DFT results

Task: estimate the HSE06 hybrid DFT result for silver sulfide (Ag2S) (Cmcm, No. 63).
Answer: cell volume per atom 22 Å3/atom
Experimentally, Ag2S (P21/c) has a volume of 18.93 Å³/atom (diffraction).